DFT results

A two-dimensional crystal of monoclinic Sn₂HfSe₆ (#12) (thickness of 2 layers) was studied in optB88-vdW, where its computed band gap E_g equals 0.30 eV.
Within PBE0, orthorhombic aluminum orthoniobate (010) (#60) (film thickness 11.3 Å) is found to have a computed band gap E_g of 5.02 eV.
w-boron nitride (101̄0) (#186) (film thickness 4.4 Å) was studied in HSEsol, where its computed band gap E_g equals 5.65 eV. In the lab, bulk BN (hexagonal (α-BN), P63/mmc) shows a band gap of 6.0 eV (approximate).
3R-WS2 (R3m) was studied in LDA (VWN), where its computed band gap E_g equals 0.82 eV. In experiments on it, the optical gap is 2.07 eV (3R).
cubic NiFeBeSi (#216) was studied in GGA-PBE, where its computed band gap E_g equals 0.00 eV.
alpha-titanium (112̄0) (#194) (film thickness 5.8 Å) was studied in GGA-PBE, where its computed band gap E_g equals 0.00 eV. As measured, bulk Ti (P63/mmc) has a band gap of 0 eV (a metal, no gap).
Within HSE06@PBE, the (100) surface of orthorhombic MgSiN2 (Pna21) (13.2 Å film) is found to have a computed band gap E_g of 3.56 eV. Experiment gives bulk MgSiN2 (Pna21) a band gap of 5.6 eV (X-ray emission and absorption).
A sheet of HfZrSe4 (C2/m) (1 layer) was studied in HSE06@PBE, where its computed band gap E_g equals 1.19 eV.